crystal & symmetry & method & result & lab value \\
\hline
CsTlSiTe$_{2}$S & C2/m, monoclinic & hybrid DFT (HSE06) & computed bandgap 2.4 eV & - \\
Cr$_{4}$SnSe$_{8}$ & R-3m, rhombohedral & DFT (r2SCAN) & modulus of elasticity in shear 25.4 GPa; Young's modulus E 63.5 GPa; Poisson ratio (ν) 0.25; theoretical density 5.29 g/cm^3; bulk modulus under hydrostatic loading 39.2 GPa; A^U 0.69 & - \\
Ba$_{5}$Ca & Cmmm, orthorhombic & DFT (r2SCAN) & ΔE$_{f}$ 0.0 eV per atom & - \\
Ge5As2Te8 & C2/m & r²SCAN+rVV10 & distance between the nearest arsenic and tellurium atoms 2.79 Å; distance between the nearest germanium and tellurium atoms 2.81 Å & - \\
YCoNiSi2 & I-4m2 & DFT (r2SCAN) & m(Co) 1.07 μ_B; m(Ni) 0.29 μ_B & - \\
Cs2Au2Tl & C2/c & DFT (r2SCAN) & resistivity × MFP, worst axis 86.4 ×10⁻¹⁶ Ω m² & - \\
manganese(II) sulfite & P2$_{1}$/c, monoclinic & r²SCAN+U & Bader volume averaged over Mn sites 11.0 Å^3; Bader volume averaged over S sites 13.7 Å^3; Bader volume averaged over O sites 14.3 Å^3 & - \\
CoAu$_{3}$Zn$_{4}$ & P4/mmm, tetragonal & DFT (r2SCAN) & Bader volume averaged over Co sites 12.7 Å^3; Bader volume averaged over Au sites 19.8 Å^3; Bader volume averaged over Zn sites 11.5 Å^3 & - \\
InSnF$_{3}$ & Cmc2$_{1}$, orthorhombic & r²SCAN+rVV10 shifted to the HSE06 gap & RI at 589 nm (along a) 2.52; refractive index n$_{b}$ at 589 nm 2.16; c-axis refractive index at 589 nm 2.27 & - \\
Mg9GaSn2 & P4/mmm & DFT (r2SCAN) & Bader volume averaged over Mg sites 10.2 Å^3; Bader volume averaged over Ga sites 53.8 Å^3; Bader volume averaged over Sn sites 56.5 Å^3 & - \\
EuRhIrSi2 & I-4m2 & hybrid DFT (HSE06) & computed bandgap 0.0 eV & - \\
C$_{16}$H$_{12}$BrNO$_{2}$ & P-1, triclinic & r²SCAN+rVV10 shifted to the HSE06 gap & threshold energy for direct absorption of 1 per micrometer 3.79 eV; computed offset of the absorption onset above the band gap 0.05 eV; threshold energy for direct absorption of 10 per micrometer 3.79 eV; coefficient of direct absorption for 589 nm light 0.00 per μm; ideal solar conversion efficiency of a 0.5 micron thick PV cell without phonon-assisted absorption 0.3 % & - \\
CsTlCaCl$_{6}$ & P312, trigonal & r²SCAN+rVV10 & Cs 5p orbital occupancy per atom 6.0; barycentre of the filled part of the Cs 5p band referenced to the valence band edge E$_{v}$ -5.49 eV; Tl 6s orbital occupancy per atom 1.0; barycentre of the filled part of the Tl 6s band referenced to the valence band edge E$_{v}$ -5.23 eV; Tl 6p orbital occupancy per atom 1.3; Cl 3p orbital occupancy per atom 5.6 & - \\
CaSn$_{2}$S$_{4}$ & Pnma, orthorhombic & r²SCAN+rVV10 & hole eff. mass (a direction) 0.93 mₑ; hole effective mass along the b axis 1.9 mₑ; effective hole mass along the crystallographic c axis 3.3 mₑ & - \\
W$_{3}$MoTe$_{2}$Se$_{6}$ & P-6m2, hexagonal & r²SCAN+rVV10 & Te 5p orbital occupancy per atom 4.1; barycentre of the filled part of the Te 5p band referenced to the valence band edge E$_{v}$ -3.34 eV; Se 4p orbital occupancy per atom 4.2; barycentre of the filled part of the Se 4p band referenced to the valence band edge E$_{v}$ -3.95 eV & - \\
RbAg$_{2}$SbCl$_{6}$ & R3, rhombohedral & hybrid DFT (HSE06) & computed bandgap 3.9 eV & - \\
Ba$_{3}$Sr$_{5}$MnTi$_{7}$O$_{24}$ & Cm, monoclinic & r²SCAN+U shifted to the HSE06 gap & static refractive index n(0) 2.24; high-frequency relative permittivity 5.04; RI at 589 nm 2.34; optical birefringence (λ → ∞) 0.012; optical anisotropy Δn (589 nm) 0.015; V-number 18 & - \\
AgIn$_{5}$S$_{8}$ & F-43m, cubic & DFT (r2SCAN) & splitting of the top two valence bands 0.00 eV & - \\
RhTe2Br & C2/m & r²SCAN+rVV10 & electron m* (∥ b) 0.45 mₑ; electron effective mass in a direction tilted 6 degrees from the a axis 0.76 mₑ; electron effective mass in a direction tilted 6 degrees from the perpendicular to the ab plane 1.1 mₑ & - \\
HfPdGa & P-62m, hexagonal & DFT (r2SCAN) & cell volume per atom 17 Å³/atom & HfPdGa (P-62c): volume 16.99 Å³/atom (293 K, diffraction) \\
NaVSe2 & R-3m & DFT (r2SCAN) & m(V) 1.90 μ_B; m(Se) -0.07 μ_B & - \\
AgZn2Ga8 & C2/m & DFT (r2SCAN) & unscreened intraband plasma energy 6.02 eV; minimum unscreened ħω_p over polarizations 4.96 eV; first (lowest) plasmon energy 13.21 eV; plasmonic FOM (−Re ε/Im ε) at 633 nm 0.74; solar absorptance at zero transmittance 23 %; visible transmittance T$_{vis}$ at a film thickness of 10 nm 12 % & - \\
CaLaSi2 & Pmc21 & DFT (r2SCAN) & magnitude of C$_{Q}$(La) 36.2 MHz; highest NQR transition frequency for La 7.71 MHz & - \\
La$_{4}$GaAsSe$_{2}$ & P2/m, monoclinic & r²SCAN+rVV10 & resistivity × MFP, worst axis 61.0 ×10⁻¹⁶ Ω m² & - \\